MACE-MPA-0 (machine-learned potential) run on hcp Ni, -0.8% uniaxial strain along [1-100] finished: volume per atom = 10.9 A^3/atom [experiment: unstrained Ni (Fm-3m): volume 10.94 Å³/atom (diffraction)]
PBE run on Na2ZnGe (space group No. 63), +1.2% shear strain between [010] and [100] (remark: doubtful) finished: near-Fermi-level density of states (DOS, window half-width ≈ 0.2 eV) = 0.083 states/eV per atom
HSE06 run on Y2Hf2O7 pyrochlore, +2% uniaxial strain along [001] finished: calculated band gap E_g = 4.90 eV
MACE-MPA-0 (machine-learned potential) run on InGa2N3 (space group No. 156) finished: volume per atom = 13.0 A^3/atom
PBEsol run on MgTe3 (space group No. 113), -2% biaxial strain in the (001) plane finished: volume per atom = 32.1 A^3/atom
rSCAN run on ScIrPd (space group Imma) (remark: doubtful: it includes the strain energy of another functional's geometry) finished: formation enthalpy = -0.70 eV per atom
HSE06@PBE run on Zn2GeSe3 (space group No. 156), on the lattice of Zn2GeS3 finished: calculated E_g^dir = 1.716 eV
PBE run on RuNi (space group No. 65) finished: volume per atom = 12.7 A^3/atom
HSE06 run on CdS (space group No. 186), on the lattice of CdSe finished: calculated band gap E_g = 1.60 eV [experiment: unstrained CdS (wurtzite, P63mc): band gap 2.42 eV (at Γ)]
r2SCAN+rVV10 run on Li2PdAu (space group No. 225) finished: calculated band gap E_g = 0.00 eV
PBEsol run on Cu (space group No. 225) finished: theoretical density = 9.306 g/cm^3, avg. NN distance r_NN = 2.522 Å, lattice parameter a = 3.566 Å, average distance from the Cu site to its 12 nearest neighbors = 2.522 Å [experiment: density 8.92 g/cm³ (annealed), a = 3.6 Å]
PBE run on δ-WN finished: bulk modulus = 376 GPa [experiment: bulk modulus 383 GPa]
PBE+D3(BJ) run on Hf2ZrVSe8 (space group P-3m1) finished: theoretical density = 6.834 g/cm^3, avg. NN distance r_NN = 2.631 Å, lattice parameter a = 3.649 Å, c = 23.83 Å, average distance from the Se site to its 3 nearest neighbors = 2.631 Å
PBEsol run on Ag2InGe (space group No. 225) finished: theoretical density = 8.833 g/cm^3, avg. NN distance r_NN = 2.909 Å, lattice parameter a = 6.718 Å, average distance from the Ag site to its 8 nearest neighbors = 2.909 Å
PBE run on Co3NiSi8 (space group No. 166), +1% biaxial strain in the (0001) plane finished: lattice parameter a = 3.832 Å, c = 36.99 Å, theoretical density = 4.875 g/cm^3, avg. NN distance r_NN = 2.307 Å, shortest bond length from Si to its first coordination sphere = 2.277 Å, largest Si–ligand distance in the first coordination shell = 2.723 Å
PET-OMAD-S+D3(BJ) (machine-learned potential) run on In3AlP4 (space group No. 25) finished: Hill shear modulus = 32.17 GPa, modulus of elasticity (Hill average) = 84.32 GPa, Poisson's ratio ν_H in the Hill approximation = 0.311, Vickers hardness (empirical model) = 4.857 GPa, polycrystalline longitudinal elastic wave velocity v_l = 5.160 km/s, polycrystalline shear wave velocity = 2.705 km/s
PBE run on In2PAs (space group No. 115), +2.25% shear strain between [001] and [100] finished: E(ε) − E(0) = 1.572 meV atom⁻¹, shear stress τ = 0.809 GPa
PBE+D3(BJ) run on BiSbTe2 (space group No. 156), -3.6% biaxial strain in the (0001) plane, other dimensions held finished: E(ε) − E(0) = 29.50 meV atom⁻¹, mean in-plane stress σ_∥ (positive = tensile) = -4.392 GPa
PBE run on WSiAs (space group No. 129), on the lattice of TaSiAs finished: near-Fermi-level density of states (DOS, window half-width ≈ 0.2 eV) = 0.524 states/eV per atom
PBE run on SiGeC14 (space group No. 44) finished: formation enthalpy = 0.55 eV per atom
HSEsol run on SbVSe4, sheet, +1.6% uniaxial strain in its plane, at right angles to a shortest lattice vector, other dimensions held finished: calculated band gap E_g = 0.00 eV
LAK run on InAlO3 (space group No. 140) (remark: doubtful: it includes the strain energy of another functional's geometry) finished: formation enthalpy = -2.46 eV per atom
PBEsol run on GePb2O6 (space group No. 5) finished: formation enthalpy = -1.12 eV per atom
PBE run on SnGeSi6 (space group No. 160), at 2 GPa finished: volume per atom = 21.9 A^3/atom
MACE-MPA-0 (machine-learned potential) run on LaLuAl2O6 (space group I-42m), +2% uniaxial strain along [110] finished: volume per atom = 10.7 A^3/atom
PBE run on fcc Ir (space group Fm-3m) finished: near-Fermi-level density of states (DOS, window half-width ≈ 0.2 eV) = 0.975 states/eV per atom, Hill shear modulus = 221.6 GPa, modulus of elasticity (Hill average) = 548.7 GPa, c11 = 587.1 GPa, c12 = 230.3 GPa, c44 = 256.2 GPa [experiment: shear modulus 210 GPa (fcc), Young's modulus 538 GPa (fcc, 298 K), C11 580 GPa (single crystal, 300 K), C12 242 GPa (fcc, 298 K), C44 256 GPa (single crystal, 300 K)]
PBEsol run on PbSi4 (space group No. 160) finished: formation enthalpy = 0.27 eV per atom
CHGNet 0.3.0+D3(BJ) (machine-learned potential) run on Hf2TiVO8 (space group No. 8), -1.5% uniaxial strain along [001] finished: volume per atom = 13.2 A^3/atom
rVV10 run on AuInSeTe (space group No. 160) finished: near-Fermi-level density of states (DOS, window half-width ≈ 0.2 eV) = 0.259 states/eV per atom, average electron speed at the Fermi level = 4.275 10⁵ m/s
PBEsol run on AgMo3 (space group No. 123) finished: volume per atom = 15.7 A^3/atom
PBE run on NdFe4As12 (space group No. 204) (remark: 4f levels left out) finished: calculated E_g sampled on the k-grid (possibly larger than the full-zone gap, set to 0 when less than 0.1 eV) = 0.00 eV
PBEsol run on ZrTi3Si3Ge (space group No. 6), -1.2% biaxial strain in the (001) plane finished: near-Fermi-level density of states (DOS, window half-width ≈ 0.2 eV) = 0.300 states/eV per atom, E(ε) − E(0) = 3.967 meV atom⁻¹, mean in-plane stress σ_∥ (positive = tensile) = -3.338 GPa